Compound  Symmetry  System  measured  Functional  Remark  Result
hexagonal Na$_{3}$As  P6$_{3}$/mmc, #194  -  -  HSE06  -  calculated E$_{gap}$ 0.77 eV
CsRbIn2Br6  Cm  -  -  PET-OMat-S+D3(BJ) (machine-learned potential)  -  formation energy per atom -1.45 eV atom⁻¹
tetragonal LaPO$_{4}$  I4$_{1}$/a, #88  on the lattice of LaAsO4  unstrained LaPO4 (P21/c): static permittivity = 11.1 (ceramic, microwave frequency)  r2SCAN  -  ε$_{s}$ 23.5
monoclinic Y$_{3}$AgO$_{6}$  P2/m, #10  -  -  LDA  doubtful: it includes the strain energy of another functional's geometry  formation energy per atom -3.04 eV atom⁻¹
rhombohedral CsLi$_{2}$BiBr$_{6}$  R$\bar{3}$, #148  +0.5% biaxial strain in the (10-10) plane  -  r2SCAN  without LO-TO splitting  highest phonon wavenumber at q = 0 (without LO–TO splitting) 245 cm-1
Pt7Ni  Fm-3m  +2% biaxial strain in the (001) plane  -  r2SCAN+rVV10  -  atomic volume 14.9 Å³/atom
tetragonal FeAg$_{2}$Cu  P4/mmm, #123  -  -  r2SCAN  -  mean density of states in a window of roughly ±0.2 eV centred on E$_{F}$ 0.535 states/eV per atom; average v$_{F}$ 5.933 10⁵ m/s; electron spin polarization in an energy window around E$_{F}$ -49.55 %; highest spin magnetic moment among all atomic sites 3.203 Bohr magnetons
Ba2CoGa  R3m  -  -  LDA  -  formation energy per atom -0.14 eV atom⁻¹
tetragonal Nb$_{2}$Pd  I4/mcm, #140  -  -  PBEsol  -  softest optical mode frequency at q = 0 (negative if unstable) 83.05 cm-1
hexagonal ZrSe  P6$_{3}$mc, #186  -  -  PBEsol  -  formation energy per atom -0.87 eV atom⁻¹
orthorhombic Hf$_{2}$MoSi$_{6}$  C222, #21  -  -  HISS  -  mean density of states in a window of roughly ±0.2 eV centred on E$_{F}$ 0.183 states/eV per atom
Ag2MnSnS4  I-42m  -  -  HSE06  -  highest spin magnetic moment among all atomic sites 4.495 Bohr magnetons
orthorhombic WCrO$_{4}$  Immm, #71  -  -  r2SCAN  doubtful: the cells may differ in a second way, such as a distortion that only some of them made, so their differences needn't come from the stated change  calculated E$_{gap}$ 0.91 eV
tetragonal RhPd$_{2}$Sn  P4/mmm, #123  -  -  optB88-vdW  -  mean density of states in a window of roughly ±0.2 eV centred on E$_{F}$ 1.027 states/eV per atom; average v$_{F}$ 2.763 10⁵ m/s
chalcopyrite AgAlTe$_{2}$  -  -  volume = 29.31 Å³/atom (diffraction)  mBEEF  -  atomic volume 30.5 Å³/atom
Au2GaBS4  I-4  -  -  PBEsol  -  CBM effective mass 0.12 mₑ